First-principles data

[phonons at Γ and the response to a field (r²SCAN)] HT-clinoenstatite MgSiO3: static dielectric constant εs (AMSET input) = 6.4, effective energy of the polar optical phonons = 82 meV
[phonons at Γ and the response to a field (r²SCAN+rVV10)] tetragonal In2TeSe4 (space group I4/m, tetragonal): static dielectric constant εs (AMSET input) = 18.5, effective energy of the polar optical phonons = 23 meV
[DFT-r2SCAN] tetragonal MgGa (space group I41/a, tetragonal): average volume per atom = 19.0 Å^3/atom; vs observed: volume = 19.16 Å³/atom (diffraction)
[DFT-r2SCAN] rhombohedral Zr3N2 (space group R-3c, rhombohedral): photon-energy span of the hyperbolic band = 0.00 eV, chroma = 5, CIELAB L* = 70, CIE a* = 5, b* color value (+ yellow, − blue) = 0.0, lowest plasma energy ħω_p over all polarisations = 2.69 eV